crystal  space group  case  expt.  method  remark  result
MnCaSi₂O₆  R3̄, No. 148  -  MnCaSi2O6 (clinopyroxene, C2/c): formation enthalpy -2947.2 kJ/mol (298 K)  DFT-HSE06  -  formation energy per atom -2.52 eV atom⁻¹
InScRbCsO₄  P2/m, No. 10  -  -  DFT-PBEsol  -  low-frequency dielectric constant 20.5
SnCeMg  I4/mmm, No. 139  -  SnCeMg (Pnma): ordered moment 1.45 μB (for Ce, 2 K, neutron powder diffraction)  DFT-r2SCAN  -  DOS near E_F (about ±0.2 eV) 0.529 states/eV per atom; spin polarisation of the electronic states near the Fermi level 46.90 %; maximum site-projected spin moment 1.048 μ_B
YSi₂  I4/mmm, No. 139  -  -  DFT-HSE06  -  lowest optical phonon frequency at Γ (imaginary shown as negative) 193.2 cm-1
Zn₂AuAgZr₂  P6̄m2, No. 187  -  -  PET-MAD-S 1.6 (machine-learned potential)  -  volume per atom 17.9 Å³ per atom
Al₂Ga₃BP₆  P3m1, No. 156  -  -  DFT-HSE06  -  formation energy per atom -0.44 eV atom⁻¹
TaHfBa₂O₆  Fm3̄m, No. 225  -  -  DFT-PBEsol  -  resistivity ρ at 300 K 15.5 μΩ-cm
CaAgO2  P4/mmm  on the lattice of SrAgO2  -  DFT-HSE06  -  calculated band gap 0.00 eV
ordered InBr₀.₅Cl₀.₅  Pm, No. 6  -  -  DFT-PBEsol  -  highest Γ-point phonon frequency of the simulation cell 127.0 cm-1; enthalpy of mixing ΔH_mix from the Cmcm end members InCl and InBr 6.533 meV per atom
RuNbAs  F4̄3m, No. 216  -  -  MS2  -  calculated band gap 0.49 eV
ZrAuCuIn  F-43m  -  -  HSE03  -  bulk modulus 128 GPa
B₃NP₂  Imm2, No. 44  under uniaxial strain of +1.2% in the [001] direction  -  DFT-HSE06  -  calculated band gap 1.56 eV
Ta4Si3Ge  C2/m  -  -  DFT-HSE06  -  calculated band gap 0.00 eV
Al₄CuNi₂  I4/mmm, No. 139  -  -  DFT-r2SCAN  -  DOS near E_F (about ±0.2 eV) 0.322 states/eV per atom
Cd₇S₅Se₂  R3m, No. 160  -  -  Stillinger-Weber (force field)  -  lowest optical phonon frequency at Γ (imaginary shown as negative) 35.68 cm-1
TaLaO₄  I4₁/a, No. 88  (001) biaxial strain, ε = +3.6%  unstrained TaLaO4 (P21/c): highest zone-centre phonon 832 cm⁻¹ (polycrystal, 97.5% dense, infrared reflectivity fit)  PET-OMat-S (machine-learned potential)  without LO-TO splitting  top zone-centre optical mode 782 cm-1
CaSnN2  I-42d  -  -  DFT (LDA)  doubtful: the cell is unstable against strain in DFT  single-crystal elastic constant C11 249.3 GPa; single-crystal elastic constant C12 69.02 GPa; single-crystal elastic constant C13 85.88 GPa; single-crystal elastic constant C33 73.26 GPa; single-crystal elastic constant C44 67.11 GPa
AuSc₃Y₃Si₂  P6̄2m, No. 189  -  -  DFT-PBEsol  -  single-crystal elastic constant C33 99.78 GPa; single-crystal elastic constant C44 54.99 GPa; polycrystalline Poisson's ratio ν (Hill average) 0.328; longitudinal acoustic velocity (polycrystalline average) 4.746 km/s; v_t (polycrystal) 2.400 km/s; Debye temperature (elastic) 284.3 K
ZnBeMg₂Se₄  I4̄2m, No. 121  -  -  DFT-r2SCAN  -  CBM effective mass 0.21 m0
MgCa₂O₃  Immm, No. 71  at a pressure of 1.5 GPa  -  vdW-DF-cx  -  volume per atom 12.3 Å³ per atom
AlTi₄C₂As  P6̄m2, No. 187  -  -  DFT-r2SCAN  -  phonon-limited in-plane resistivity ρ_ab at 300 K 28.50 μΩ-cm; phonon-limited electrical resistivity ρ_c at 300 K 52.83 μΩ-cm; λ_e-ph 0.483; mean free path l_e of conduction electrons at 300 K 5.052 nm
Rh2B  Pnnm  -  -  DFT-PBEsol  -  DOS near E_F (about ±0.2 eV) 0.845 states/eV per atom; G_Hill 67.25 GPa; Young's modulus (Voigt–Reuss–Hill average) 185.9 GPa; intraband plasma frequency ω_p (isotropic average) 4.599 eV; direction-averaged resistivity scaling figure of merit (ρ_0λ) 9.800 10⁻¹⁶ Ω m²; polycrystalline Poisson's ratio ν (Hill average) 0.382
ScSbGa₂O₆  Pcc2, No. 27  -  -  MACE-MPA-0+D3(BJ) (machine-learned potential)  -  Debye temperature (elastic) 321.9 K
Nb₂NaLiO₆  Pmm2, No. 25  -  -  HISS  -  calculated direct gap E_g,dir 4.090 eV
RhIn2  I4/mcm  -  -  vdW-DF-cx  -  volume per atom 19.6 Å³ per atom
KHF₂  R3̄m, No. 166  -  -  DFT-PBEsol  -  low-frequency dielectric constant 4.7
AlRu₄Ta₃  Cmmm, No. 65  -  -  SevenNet-0 (machine-learned potential)  -  bulk modulus 238 GPa
Al₂Ni₃PdTi₂  P4̄m2, No. 115  -  -  DFT-r2SCAN  without LO-TO splitting  top zone-centre optical mode 346 cm-1
Cr₄N  Cmmm, No. 65  -  -  MACE-MPA-0 (machine-learned potential)  -  lowest optical phonon frequency at Γ (imaginary shown as negative) 83.41 cm-1
AlRhCl₆  C2, No. 5  -  -  SevenNet-0+D3(BJ) (machine-learned potential)  -  bulk modulus 17 GPa
AuPdPt₄  P2/m, No. 10  -  -  optB88-vdW  -  volume per atom 16.1 Å³ per atom
Ir2In2B  Immm  at 1.5 GPa  -  MACE-MPA-0 (machine-learned potential)  -  volume per atom 16.0 Å³ per atom